Simulation summary

Task: estimate the PBEsol result for GeHfCSn [P3m1].
Answer: calculated density 7.897 g cm⁻³, mean nearest-neighbor separation 2.351 Å, cell parameter a 3.455 Å, c-axis lattice parameter 23.30 Å and average distance from the Hf site to the atoms in its nearest-neighbour shell 2.114 Å

Task: estimate the PBEsol result for BaTaS3 [P63/mmc].
Answer: calculated density 6.134 g cm⁻³, mean nearest-neighbor separation 2.655 Å, cell parameter a 6.779 Å, c-axis lattice parameter 5.638 Å and average of the 6 shortest interatomic distances from the Ta site 2.471 Å
Experiment gives it a density of 5.8 g/cm³ (hexagonal, BaVS3 type) and a = 6.826, c = 5.776 Å (2H-BaNiO3 type).

Q: What does LDA give for BaMn2SbBi [P3m1]?
A: The calculated density is 7.072 g cm⁻³, the mean nearest-neighbor separation is 2.734 Å, the cell parameter a is 4.392 Å, the c-axis lattice parameter is 8.122 Å and the average of the 6 shortest interatomic distances from the Ba site is 3.425 Å.

Q: What does PBEsol give for ε-HfH2?
A: The calculated density is 11.79 g cm⁻³, the mean nearest-neighbor separation is 2.031 Å, the cell parameter a is 3.468 Å, the c-axis lattice parameter is 4.228 Å and the average of the 8 shortest interatomic distances from the Hf site is 2.031 Å.
In experiments on it, the density is 11.4 g/cm³ (tetragonal, 298 K) and a = 3.478, c = 4.361 Å (diffraction).